DFT results

We ran PBEsol on Ba1 Hf1 O6 Sr1 Zr1 in P4/nmm (applied [001]–[110] shear of +3%) and found that its mean distance to the nearest neighbour is 2.222 Å, its shortest distance from Zr to its first shell of neighbours is 2.052 Å and its longest distance from Zr to its first shell of neighbours is 2.111 Å.

We ran PBE on a 2D sheet of Sc2 Se1 Te2 and found that its ionization energy is 5.26 eV.

We ran LDA on Co1 Mn1 P1 in Pnma and found that its spin polarisation near the Fermi level is -10.76 % and its largest spin moment on one atom is 2.160 μB.

When Li4TiO4 in Cmcm (+0.5% uniaxial strain along [001]) is calculated with PBE, the energy relative to the unstrained cell is 0.086 meV/atom and the uniaxial stress, positive in tension is 0.609 GPa.

We ran mBJ on Al2 Ba1 O6 Sn1 in I4̄2m (same cell size and shape as SrAl₂SnO₆) and found that its computed band gap is 2.43 eV.

When Al3As2Sb in Imm2 is calculated with rev-vdW-DF2 (remark: doubtful), the hole mass (harmonic mean over directions) is 0.210 m_e.

We ran Stillinger-Weber (force field) on S2 Se1 Te1 Zn4 in P3m1 and found that its shear modulus (Hill average) is 37.16 GPa, its Young's modulus (Hill average) is 98.61 GPa, its elastic constant C11 is 165.0 GPa, its elastic constant C12 is 82.11 GPa, its elastic constant C13 is 60.38 GPa and its elastic constant C33 is 131.1 GPa.

When rock-salt lanthanum arsenide in Fm3̄m (-3.6% biaxial strain parallel to (001)) is calculated with PBEsol (remark: doubtful), the density of states within about 0.2 eV of the Fermi level is 0.127 states/eV per atom.

We ran LDA on lead zirconate in P4mm (-1.5% biaxial strain parallel to (001)) and found that its volume is 13.9 Å³/atom. As measured, unstrained PbZrO3 (Pbam) has a volume of 14.27 Å³/atom (100 K, diffraction).

When As3 In7 N1 P3 in Imm2 (+0.75% biaxial strain parallel to (001)) is calculated with SevenNet-l3i5+D3(BJ) (machine-learned potential), the energy relative to the unstrained cell is 0.744 meV/atom and the mean in-plane stress, positive in tension is 0.634 GPa.

We ran PET-OMat-S (machine-learned potential) on 6H-silicon carbide in P6₃mc (-1.2% biaxial strain parallel to (112̄0)) and found that its energy relative to the unstrained cell is 5.194 meV/atom and its mean in-plane stress, positive in tension is -6.659 GPa.

We ran rSCAN on WC-type MoN in P-6m2 (+2.4% biaxial strain in the (0001) plane) and found that its volume is 10.4 Å³/atom. Measurements on unstrained MoN (P63mc) find a volume of 10.01 Å³/atom (diffraction).

We ran LDA on ScCl in R-3m and found that its density of states within about 0.2 eV of the Fermi level is 1.817 states/eV per atom and its mean Fermi velocity is 0.918 10⁵ m/s.

We ran rev-vdW-DF2 on SnTe in F-43m and found that its volume is 45.9 Å³/atom. As measured, SnTe (Fm-3m) has a volume of 31.55 Å³/atom (diffraction).

We ran HSE06@PBE on Ca2 O6 Sn1 Zr1 in Fm3̄m and found that its computed smallest direct gap is 5.433 eV.

When ordered PbS₀.₅Te₀.₅ in Pmm2 (+3% biaxial strain parallel to (100)) is calculated with PBEsol (remark: doubtful: the gap is so narrow that the bands may be inverted), the mean electron effective mass is 0.21 m_e.

We ran PBE on O6 Pb2 Si1 Zr1 in P4mm (remark: doubtful: it includes the strain energy of another functional's geometry) and found that its formation energy is -2.09 eV/atom.

We ran PBEsol on mercury sulfide in P3₁21 and found that its lattice constant a is 3.874 Å, its lattice constant c is 9.508 Å, its density is 9.380 g/cm³, its mean distance to the nearest neighbour is 2.659 Å, its shortest distance from Hg to its first shell of neighbours is 2.659 Å and its longest distance from Hg to its first shell of neighbours is 2.876 Å. Experimentally, it has a = 4.14, c = 9.49 Å (cinnabar) and a density of 8.1 g/cm³ (trigonal, red, 293 K).

When MgCdTe2 in P3m1 (-1.5% biaxial strain in the (0001) plane) is calculated with r2SCAN, the hole mass (harmonic mean over directions) is 0.346 m_e.

When Hf2 Ni1 Si4 Ta1 in Pm is calculated with MACE-MPA-0 (machine-learned potential), the volume is 15.4 Å³/atom.

We ran PBE on ordered Ge₀.₂Si₀.₈ in R3m (-2% uniaxial strain parallel to [0001]) and found that its lattice constant a is 3.916 Å, its lattice constant c is 46.80 Å, its density is 2.965 g/cm³, its mean distance to the nearest neighbour is 2.358 Å, its shortest distance from Ge to its first shell of neighbours is 2.395 Å and its longest distance from Ge to its first shell of neighbours is 2.396 Å.

We ran rVV10 on ReTe2 in P-3m1 and found that its net magnetic moment is 0.35 μB/atom.

We ran PBEsol on ordered Cd₀.₈Hg₀.₂S in P3m1 (+1.6% uniaxial strain parallel to [0001]) and found that its mean electron effective mass is 0.08 m_e.

When Co3 Ni2 Pd2 in R3m (+1.6% biaxial strain parallel to (0001)) is calculated with rVV10, the net magnetic moment is 1.03 μB/atom.

We ran HSE06 on monoclinic sodium hydroxide (+3% uniaxial strain parallel to [010]) and found that its computed smallest direct gap is 4.807 eV.

We ran PBEsol on AuBiZr2O6 in P4/mmm (at 3 GPa) and found that its change in volume is -1.722 %.

When a 2D sheet of S4 Ta1 W1 (uniaxial ΔL/L0 = -1.5% along the in-plane direction orthogonal to a shortest lattice vector) is calculated with PBE, the density of states within about 0.2 eV of the Fermi level is 0.417 states/eV per atom.

We ran r2SCAN+D3(BJ) on S1 Sn1 Te1 in P3m1 and found that its computed band gap is 0.00 eV.

We ran PBE on Mn2Ta2O7 in Fd-3m (spins alternating (001) planes) and found that its net magnetic moment is 0.00 μB/atom.

When tetragonal perovskite barium titanate ([001] axis strained by +2.4%, remaining dimensions unchanged) is calculated with PBE, the lowest optical phonon at the zone centre (negative if imaginary) is -126.3 cm⁻¹.

We ran LDA on InGa2Al2P5 in Imm2 (-1.2% biaxial strain in the (010) plane) and found that its lattice constant a is 3.840 Å, its lattice constant b is 3.923 Å, its lattice constant c is 27.20 Å, its density is 3.754 g/cm³, its mean distance to the nearest neighbour is 2.352 Å and its shortest distance from Al to its first shell of neighbours is 2.342 Å.

We ran PET-OMAD-S (machine-learned potential) on Pd1 Pt1 Sb1 Sn1 in P3m1 and found that its elastic constant C44 is 49.21 GPa, its Poisson's ratio (Hill average) is 0.354, its longitudinal speed of sound in a polycrystal is 3.916 km/s, its transverse speed of sound in a polycrystal is 1.860 km/s and its elastic Debye temperature is 229.1 K.